First-principles data

Ag2Ca4Sr (P21/m)
functional: DFT (PBEsol)
E_f: -0.2 eV atom⁻¹

K2Po (Fm-3m), (111) surface, 14.3 Å film
functional: HSE06 hybrid DFT
electron affinity: 1.6 eV

WV4Zr (F-43m), neutral vanadium vacancy (Vac_V), cell size N_atoms = 24
functional: HSE06 hybrid DFT
density of electronic states g(E) within roughly 0.4 eV on either side of the Fermi level: 0.701 states/eV per atom

ordered TaWS3.5Te0.5 (P1), neutral sulfur vacancy (V_S) (site 2 of 7), 24-atom supercell, referenced to the pure elements
functional: rVV10
remark: doubtful: it relaxed to a cell whose proportions differ from the given one's by over 8%
defect formation energy: 3.4 eV

CuNbTe2 (P21/m), (010) face, t_film = 5.7 Å
functional: r2SCAN meta-GGA
⟨dNN⟩: 2.566 Å
slab thickness between the outermost nuclei: 4.711 Å
min. internuclear distance: 2.464 Å

BiPu (Fm-3m)
functional: DFT-LDA
remark: not the ground state
average volume per atom: 30 Å^3/atom

Ca2Sr3Sb3 (P63/mcm), barium-for-calcium substitution (Ba_Ca), 1 of 8 replaced
functional: r2SCAN+SOC
density of electronic states g(E) within roughly 0.4 eV on either side of the Fermi level: 0.284 states/eV per atom

Al3Zn, thin film exposing the (110) face, around 8 Å thick, {100} surface in the parent cubic setting, substitutional Cd on the outermost Al sites
functional: r2SCAN meta-GGA
WF: 4.2 eV

La3Ba5S8 (R-3m), cesium-for-barium substitution (Cs_Ba) (site 2 of 3), 1 of 10 replaced
functional: HSE06 hybrid DFT
density of electronic states g(E) within roughly 0.4 eV on either side of the Fermi level: 0.261 states/eV per atom

Cs2TeI6 (Fm-3m), neutral hydrogen interstitial (H_i), cell size N_atoms = 36
functional: HSE06 hybrid DFT
calculated maximum gap around the Fermi energy: 1.044 eV
calculated occupied-unoccupied gap: 0.000 eV
expt.: undoped Cs2TeI6 (Fm-3m): optical gap = 1.5 eV (powder, 300 K, UV-visible absorption onset)

Mn4Cr3Ru (Pmmm)
functional: DFT (PBEsol)
remark: doubtful
calculated density: 8.763 g cm⁻³
⟨dNN⟩: 2.385 Å
length of lattice vector a: 2.825 Å
lattice constant b: 4.019 Å
lattice parameter c: 7.958 Å
mean bond length at the Mn site for 8-fold coordination: 2.451 Å

YMoN3 (C2/c)
functional: PET-OMAD-S (machine-learned potential)
E_f: -1.0 eV atom⁻¹

Pt6Y2P (R-3m), (0001) face, t_film = 22.7 Å
functional: r2SCAN meta-GGA
calculated band gap: 0.0 eV

AlZnCu2Sc4 (R-3m), (11-20) face, t_film = 7.0 Å
functional: r2SCAN meta-GGA
γ_surf: 1.4 J/m²

W2CuYO8 (P2/c), titanium-for-yttrium substitution (Ti_Y), 1 of 4 replaced
functional: PBEsol+U
M_tot per cell: 1.001 μB
largest local spin magnetic moment μ_spin: 0.879 μB

L11 CuPt, cadmium-for-platinum substitution (Cd_Pt), dopant: Cd, 25%
functional: WC
density of electronic states g(E) within roughly 0.4 eV on either side of the Fermi level: 0.498 states/eV per atom

Cu2MnMgS4 (I-42m), (100) face, t_film = 13.3 Å
functional: r2SCAN meta-GGA
net magnetization: 0.5 μB per atom

ordered CaAuP0.5Sb0.5 (P3m1), neutral phosphorus vacancy (V_P), cell size N_atoms = 24
functional: optB88-vdW
remark: doubtful
density of electronic states g(E) within roughly 0.4 eV on either side of the Fermi level: 0.195 states/eV per atom

AuFeSr2O6 (R-3), (11-20) face, t_film = 5.6 Å
functional: HSE06 hybrid DFT
remark: not the ground state
electron affinity: 5.3 eV

BeZn4S5 (I-4m2)
functional: DFT (PBEsol)
directionally averaged hole effective mass (harmonic mean): 0.408 m_0
Voigt–Reuss–Hill shear modulus: 38.65 GPa
Young's modulus (Voigt–Reuss–Hill average): 100.2 GPa
stiffness matrix element C11: 141.4 GPa
stiffness matrix element C12: 37.59 GPa

In4N2PSb (Amm2), tellurium-for-antimony substitution (Te_Sb), 1 of 4 replaced
functional: r2SCAN meta-GGA
density of electronic states g(E) within roughly 0.4 eV on either side of the Fermi level: 0.145 states/eV per atom

Al4V5 (I4/mmm)
functional: r2SCAN+D3(BJ)
remark: doubtful: it includes the strain energy of another functional's geometry
E_f: -0.2 eV atom⁻¹

WFeO4Cl (P4/nmm)
functional: rVV10
remark: not the ground state
average volume per atom: 17 Å^3/atom

Ag2IrF6 (P-31m), Hg substituting for Ag, 1 in 6
functional: DFT-LDA
density of electronic states g(E) within roughly 0.4 eV on either side of the Fermi level: 0.666 states/eV per atom
spin polarization near EF: -25.94 %
M_tot per cell: 1.986 μB
largest local spin magnetic moment μ_spin: 0.423 μB